Simulation summary

With r²SCAN+D3(BJ), we obtain for SnGeS2Te2 (No. 6) (under 6 GPa) a cell volume per atom of 22.4 Å3/atom. With PBE, we obtain for Pt2CuAl (No. 123) (under biaxial strain of -0.5% in the (100) plane) a cell volume per atom of 14.0 Å3/atom. With PBE+U, we obtain for Ca2ZrVO6 (No. 2) a cell volume per atom of 12.3 Å3/atom. Calculations on WMoS3Se (No. 156) (under biaxial strain of +1.6% in the (0001) plane) with PET-OMat-S+D3(BJ) (machine-learned potential) yield a cell volume per atom of 18.5 Å3/atom. With optB88-vdW, we obtain for Ga2AlP3 (No. 156) a cell volume per atom of 21.3 Å3/atom. With LDA, we obtain for FeCoPtNi (No. 47) a cell volume per atom of 11.6 Å3/atom. With PET-MAD-S 1.6 (machine-learned potential), we obtain for Ag2CuSn (No. 6) (uniaxial strain ∥ [010]: +2.4%) a cell volume per atom of 17.4 Å3/atom. Calculations on PbAlGeH (No. 156) (uniaxial strain ∥ [0001]: -1.5%) with LDA yield a cell volume per atom of 17.6 Å3/atom. As measured, CsPbI3 (Pnma) has a volume of 44.39 Å³/atom (293 K, diffraction). With PW91, we obtain for CsPbI3 (No. 62) a cell volume per atom of 47.3 Å3/atom. With PET-OMat-S (machine-learned potential), we obtain for HfZr3N4 (Cmmm) (-1.6% biaxial strain in the (010) plane) a cell volume per atom of 11.7 Å3/atom. With PET-OMat-S (machine-learned potential), we obtain for ScIn2AlN4 (No. 69) a cell volume per atom of 11.6 Å3/atom. With PBE, we obtain for KBiZr2O6 (No. 25) (under 10 GPa) a cell volume per atom of 13.8 Å3/atom. Calculations on ZrMo5N6 (C2/m) (+1.6% biaxial strain in the (001) plane) with PBEsol yield a cell volume per atom of 10.4 Å3/atom. With MACE-MPA-0+D3(BJ) (machine-learned potential), we obtain for NaSb2NbO6 (No. 99) (under 2 GPa) a cell volume per atom of 14.2 Å3/atom. With PBE, we obtain for HfTiSe4 (No. 115) (under 2 GPa) a cell volume per atom of 22.2 Å3/atom. In the lab, Cu2O (Pn-3m) shows a volume of 12.97 Å³/atom (diffraction). Calculations on Cu2O (No. 63) with PBE yield a cell volume per atom of 13.8 Å3/atom. When unstrained TiSe2 (P-3m1) is measured, the volume is 21.80 Å³/atom (diffraction). Calculations on 1T-TiSe2 (under biaxial strain of -0.75% in the (0001) plane) with LDA yield a cell volume per atom of 19.9 Å3/atom. In the lab, unstrained Ti3O5 (C2/m) shows a volume of 10.93 Å³/atom (diffraction). With r2SCAN, we obtain for Ti3O5 (C2/m) (+0.5% biaxial strain in the (100) plane) a cell volume per atom of 10.9 Å3/atom. Experimentally, Ge (Fd-3m) has a volume of 22.64 Å³/atom (298 K, diffraction). Calculations on R8 Ge with r2SCAN yield a cell volume per atom of 20.9 Å3/atom. With r2SCAN, we obtain for Ti2Ta2Ru5Al (No. 38) (uniaxial strain ∥ [001]: +1%) a cell volume per atom of 14.8 Å3/atom. With PET-MAD-S 1.6 (machine-learned potential), we obtain for AlBAs2 (No. 8) a cell volume per atom of 19.4 Å3/atom. Measurements on FeGa3 (P42/mnm) find a volume of 16.07 Å³/atom (diffraction). With r2SCAN, we obtain for FeGa3 (No. 136) a cell volume per atom of 15.5 Å3/atom. Experiment gives SiC (P3m1) a volume of 10.34 Å³/atom (diffraction). With LDA, we obtain for 33R-SiC a cell volume per atom of 10.2 Å3/atom. With optB88-vdW, we obtain for Zn7S4Se3 (No. 160) (under biaxial strain of -2.4% in the (0001) plane) a cell volume per atom of 21.2 Å3/atom. Calculations on B2NP (No. 187) (under 4 GPa) with r²SCAN+D3(BJ) yield a cell volume per atom of 11.9 Å3/atom. With PET-OMAD-S (machine-learned potential), we obtain for CuIn4 (No. 139) (uniaxial strain ∥ [100]: -3%) a cell volume per atom of 21.9 Å3/atom. Experimentally, SrSnO3 (Pnma) has a volume of 13.07 Å³/atom (diffraction). Calculations on tetragonal SrSnO3 (I4/mcm) with PBEsol yield a cell volume per atom of 13.3 Å3/atom. With r2SCAN, we obtain for ZnB4Ge (No. 47) (under 6 GPa) a cell volume per atom of 9.3 Å3/atom. Calculations on BaSnCO (P3m1) with PBEsol yield a cell volume per atom of 20.4 Å3/atom. Calculations on Mg2ZrTiO6 (No. 87) with PBEsol yield a cell volume per atom of 11.3 Å3/atom. Experiment gives Bi2Te3 (R-3m) a volume of 33.95 Å³/atom (diffraction). Calculations on rhombohedral Bi2Te3 (No. 166) with rev-vdW-DF2 yield a cell volume per atom of 34.8 Å3/atom. With MACE-MPA-0 (machine-learned potential), we obtain for CsRbZrI6 (No. 216) a cell volume per atom of 47.4 Å3/atom.